Calculated properties

DD-r2SCANH run on Br4N2O4U (#2) finished: calculated E_gap = 3.03 eV
HSEsol run on In3Pu (#221) finished: calculated E_gap = 0.00 eV
PET-MAD-S 1.6+D3(BJ) (machine-learned potential) run on C6H4F4Br2P2 (P-1) (remark: without LO-TO splitting) finished: highest Γ-point phonon frequency = 3151 cm^-1
DFT (LDA) run on CsPbCO3H (#187), at 1.5 GPa finished: V/N = 16.2 Å³ per atom
DFT-r2SCAN run on CoInS2 (#166) finished: V/N = 18.5 Å³ per atom
DFT-PBEsol run on MnNb4Ru (#51) finished: ΔE_f = -0.13 eV atom⁻¹
DFT-r2SCAN run on ordered BaIn2.5Al1.5 (#115), at 1 GPa finished: V/N = 26.9 Å³ per atom
DFT-HSE06 run on scheelite-type BaO4W, [001] axis strained uniaxially by -2.4% finished: calculated E_gap = 6.32 eV
DFT-r2SCAN run on NbTe4 (#124), [001] axis strained uniaxially by +2.25% finished: V/N = 30.7 Å³ per atom [observed: unstrained NbTe4 (P4/mcc): volume 28.88 Å³/atom (diffraction)]
DFT-HSE06 run on Hg2MgTe4Zn (#115), [001] axis strained uniaxially by -0.5% finished: V/N = 33.2 Å³ per atom
DFT-HSE06 run on ordered Si0.5Ge0.5S2 (#5) finished: crystallographic density D_x = 2.702 g cm⁻³, mean NN distance = 2.158 Å, a-axis lattice constant = 11.29 Å, lattice parameter b = 17.68 Å, unit-cell edge length c = 7.980 Å, cell angle beta (conventional cell) = 135.0 deg
DFT-PBEsol run on I4In3Rb (#65) finished: bulk modulus B = 16 GPa
PET-OMAD-S+D3(BJ) (machine-learned potential) run on Hg2P4PbSi (#82) finished: elastic constant C44 = 39.38 GPa, Hill-averaged Poisson ratio = 0.331, speed of sound (longitudinal, polycrystalline) = 4.019 km s⁻¹, isotropic aggregate V_S = 2.021 km s⁻¹, Debye temperature from elastic wave velocities = 238.0 K
DFT-r2SCAN run on ordered KBr0.8I0.2 (#12) finished: ⟨d⟩ from the K site to its 6 NNs = 3.355 Å
rigid-ion Morse (force field) run on O6Si2Sn (#21), (001) in-plane biaxial strain of -2.4% finished: V/N = 16.5 Å³ per atom
DFT-HSE06 run on Co2ErZr (#38) finished: total magnetic moment per atom = 1.09 μ_B/atom